DFT (r2SCAN) predicts that hexagonal Ni2In (at 6 GPa) has an average volume per atom of 13 Å³/atom. As measured, Ni2In (P63/mmc) at ambient pressure has a volume of 13.56 Å³/atom (diffraction).
MEAM (force field) predicts that MnFeNi2 [Pmmm] (+0.8% biaxial strain in the (001) plane) (remark: not the ground state) has a strain energy of 1.361 meV atom⁻¹ and a mean biaxial stress (tension positive) of 2.339 GPa.
BLYP predicts that cubic SRO has an average DOS within approximately ±0.2 eV of the Fermi level of 0.436 states/eV per atom, a spin polarization around the Fermi energy of -11.20 % and a largest on-site spin moment of 1.382 μB. As measured, SrRuO3 (Pnma) has an ordered moment of 1.4 μB (for Ru, neutron powder diffraction).
DFT (PBE) gives TaAg3 [Pm-3m] (fixed TaIr3 cell) an average DOS within approximately ±0.2 eV of the Fermi level of 1.629 states/eV per atom and an average Fermi velocity of 2.229 10⁵ m/s.
rev-vdW-DF2 predicts that SnCdS2 [P-6m2] (on the lattice of SnHgS2) (remark: doubtful: the gap is so narrow that the bands may be inverted) has a hole effective mass mh* harmonically averaged over directions of 0.963 m0.
PET-OMAD-S (machine-learned potential) gives Mo5B2Si T2 phase an average volume per atom of 12 Å³/atom. In experiments on Mo5B2Si (I4/mcm), the volume is 12.46 Å³/atom (diffraction).
DFT (r2SCAN) gives CoNi4Si10 [I4/m] (at 5 GPa) an average DOS within approximately ±0.4 eV of the Fermi level of 0.178 states/eV per atom.
PBE+D3(BJ) gives ilmenite-type magnesium metastannate [R-3] an average volume per atom of 12 Å³/atom.
DFT (r2SCAN) predicts that SnGe2SiO8 [P2/m] has a hole effective mass mh* harmonically averaged over directions of 1.426 m0.
DFT (PBEsol) predicts that MnFePtNi9 [P4mm] (+3.6% shear strain between [110] and [001]) has an average DOS within approximately ±0.4 eV of the Fermi level of 1.144 states/eV per atom, a spin polarization around the Fermi energy of -41.53 % and a largest on-site spin moment of 3.242 μB.
DFT (r2SCAN) predicts that iridium has an average volume per atom of 14 Å³/atom. In experiments on it, the volume is 14.15 Å³/atom (diffraction).
DFT (r2SCAN) predicts that NaBiTe2 [I41/amd] (+6.75% shear strain between [110] and [001]) (remark: doubtful: the cells may differ in a second way, such as a distortion that only some of them made, so their differences needn't come from the stated change) has a strain energy of -1.788 meV atom⁻¹ and a shearing stress (τ) of 0.631 GPa.
DFT (PBEsol) gives γ-silicon nitride [Fd-3m] a me* of 0.38 m0. When Si3N4 (amorphous) is measured, the electron mass is 0.5 m_e (film, approximate value).
DFT (PBE) predicts that rutile titanium dioxide has a hole effective mass mh* harmonically averaged over directions of 3.256 m0, a Hill shear modulus of 109.1 GPa, a Young's modulus (Voigt–Reuss–Hill average) of 278.4 GPa, a single-crystal elastic constant C11 of 258.0 GPa and a single-crystal elastic constant C12 of 169.0 GPa. As measured, it has a shear modulus of 113.1 GPa (rutile), a Young's modulus of 283 GPa (rutile, ceramic), a C11 of 273 GPa (rutile, single crystal, 293 K) and a C12 of 176 GPa (rutile, single crystal, 293 K). As measured, TiO2 (anatase, I41/amd) has a hole mass of 0.8 m_e.
DFT (PBEsol) gives tetragonal barium titanate (at 4 GPa) a unit-cell edge length a of 3.943 Å, a unit-cell parameter c of 3.987 Å, a mass density of 6.247 g cm⁻³, a mean nearest-neighbour (NN) spacing of 2.089 Å, a min. Ti–1NN distance of 1.864 Å and a d_max from Ti to its first coordination shell of 2.124 Å. As measured, BaTiO3 (P4mm) at ambient pressure has a density of 6.017 g/cm³. As measured, BaTiO3 (tetragonal, P4mm) at ambient pressure has a = 3.995, c = 4.034 Å (298 K).
AM05 gives LuFe6Ge3Si3 [P-6m2] (spins alternating (0001) planes) a magnetic moment of 0.0 μB per atom.
WC gives HfMn6Sn6 [P6/mmm] a magnetic moment of 1.0 μB per atom.
HSE06+SOC gives wurtzite GaN [P63mc] (at 3 GPa) a calculated smallest direct gap of 3.064 eV. In experiments on GaN (hexagonal, P63mc) at ambient pressure, the band gap is 3.36 eV (300 K).
EAM (force field) gives L10 NiFe [P4/mmm] (+0.75% uniaxial strain along [001]) a strain energy of 0.202 meV atom⁻¹ and a uniaxial tensile stress (negative in compression) of 0.856 GPa.
DFT (PBE) gives InLiO [P4/mmm] an average volume per atom of 14 Å³/atom.
DFT (PBEsol) gives wurtzite magnesium oxide [P63mc] (-3% biaxial strain parallel to (11-20)) a strain energy of 7.971 meV atom⁻¹ and a mean biaxial stress (tension positive) of -2.967 GPa.
DFT (r2SCAN) gives cubic ZrO2 [Fm-3m] a ΔHf of -3.7 eV per atom. Experimentally, ZrO2 (P21/c) has a formation enthalpy of -1101 kJ/mol (at 298.15 K).
DFT (PBE) predicts that YLuSi2O7 [C2] (-0.8% uniaxial deformation along [001]) has a me* of 0.51 m0.
DFT (PBEsol) gives MoSi2-type OsAl2 (-1.6% biaxial strain parallel to (001)) a strain energy of 8.883 meV atom⁻¹ and a mean biaxial stress (tension positive) of -6.578 GPa.
PBE+D3(BJ) predicts that Se [P3121] (+1% biaxial strain in the (0001) plane) (remark: doubtful) has a mean electronic dielectric constant ε∞ of 19.79. As measured, unstrained Se (gray (trigonal), P3121) has an electronic permittivity of 7 (in the basal plane, high frequency).
HSE06@PBE predicts that corundum-type gallium oxide (-0.75% uniaxial deformation along [1-100]) has a calculated smallest direct gap of 4.616 eV. As measured, unstrained Ga2O3 (α (corundum), R-3c) has a smallest direct gap of 5.3 eV.
MACE-MPA-0+D3(BJ) (machine-learned potential) predicts that ordered Cd0.5Zn0.5Se [P63mc] has a ΔHf of -0.6 eV per atom.
DFT (PBE) gives PbBi [R-3m] a ΔHf of 0.1 eV per atom.
DFT (PBEsol) gives HfTi2GeO8 [Imm2] (fixed HfSn2GeO8 cell) a me* of 0.80 m0.
DFT (PBEsol) gives CsRbSnI6 [F-43m] a unit-cell edge length a of 11.51 Å, a mass density of 4.792 g cm⁻³, a mean nearest-neighbour (NN) spacing of 3.135 Å, a min. Sn–1NN distance of 2.868 Å and a d_max from Sn to its first coordination shell of 2.868 Å.
rVV10 gives CdSiSeTe2 [R3m] a unit-cell edge length a of 3.898 Å, a unit-cell parameter c of 30.98 Å, a mass density of 5.800 g cm⁻³, a mean nearest-neighbour (NN) spacing of 2.819 Å, a min. Se–1NN distance of 2.770 Å and a d_max from Se to its first coordination shell of 2.926 Å.
DFT (PBE) predicts that In2Ga3Al3N8 [Cm] has a hole effective mass mh* harmonically averaged over directions of 0.528 m0.